Crystal, Symmetry, System, Method, Remark, Result, experiment
GeO4Ti, No. 65, -, PBEsol, -, unit-cell edge length a 6.403 Å; lattice parameter b 6.429 Å; cell length c 2.894 Å; mass density 5.143 g/cm^3; average distance from each atom to its closest neighbor 1.912 Å; minimum interatomic distance 1.898 Å, -
ordered AlAs0.75Sb0.25, No. 160, "C-on-As substitution (C_As) (site 2 of 3), 1 in 12", PBE, -, unit-cell edge length a 4.058 Å; cell length c 40.47 Å; mean distance between the dopant and its 4 nearest neighbours 2.053 Å; relative change in mean atomic volume -4.418 %, -
YTaC2, R-3m, "B substituting for C, 1 in 14", PBE, -, unit-cell edge length a 3.312 Å; cell length c 16.80 Å; mean distance between the dopant and its 6 nearest neighbours 2.423 Å; relative change in mean atomic volume 0.784 %, -
Co3Ni3Sb2, P4mm, "Cu substituting for Ni (next to 4 Co, 4 Ni and 4 Sb), 16.7% Cu", PBEsol, -, unit-cell edge length a 3.691 Å; cell length c 7.263 Å; mean distance between the dopant and its 12 nearest neighbours 2.601 Å; relative change in mean atomic volume 0.787 %, -
manganese monoselenide, No. 194, -, PBEsol, not the ground state, unit-cell edge length a 3.771 Å; cell length c 5.704 Å; mass density 6.332 g/cm^3; average distance from each atom to its closest neighbor 2.602 Å; minimum interatomic distance 2.602 Å, "a = 3.87, c = 6.3 Å (NiAs type, powder, 4.2 K, neutron diffraction); MnSe (Fm-3m): density 5.55 g/cm³ (288 K)"
cubic perovskite caesium cadmium fluoride, -, -, r²SCAN, -, unit-cell edge length a 4.487 Å, "a = 4.467 Å (cubic perovskite, 300 K, synchrotron powder x-ray diffraction)"
O8Ti3W, No. 65, -, PBE, -, unit-cell edge length a 6.597 Å; lattice parameter b 6.719 Å; cell length c 5.911 Å, -
Al2AsIn2P3, No. 6, "Se-on-As substitution (Se_As), 1 in 4", r²SCAN, -, unit-cell edge length a 7.002 Å; lattice parameter b 4.045 Å; cell length c 7.086 Å; mean distance between the dopant and its 4 nearest neighbours 2.625 Å; relative change in mean atomic volume 0.444 %, -
ScCd3, P63/mmc, "Lu substituting for Sc, 1 in 6", PBE, -, unit-cell edge length a 6.421 Å; cell length c 4.915 Å; mean distance between the dopant and its 12 nearest neighbours 3.171 Å; relative change in mean atomic volume 0.980 %, -
BiSbSnTe4, No. 160, "Pb-on-Bi substitution (Pb_Bi), 1 in 4", rev-vdW-DF2, -, unit-cell edge length a 4.387 Å; cell length c 41.73 Å; mean distance between the dopant and its 6 nearest neighbours 3.219 Å; relative change in mean atomic volume -0.677 %, -
ordered Si0.5Ge0.5C, No. 115, -, r²SCAN, -, unit-cell edge length a 3.157 Å; cell length c 8.916 Å, -
NiRuSi2Zr, No. 119, -, PBE, -, unit-cell edge length a 3.837 Å; cell length c 9.981 Å; mass density 6.941 g/cm^3; average distance from each atom to its closest neighbor 2.456 Å; minimum interatomic distance 2.332 Å, -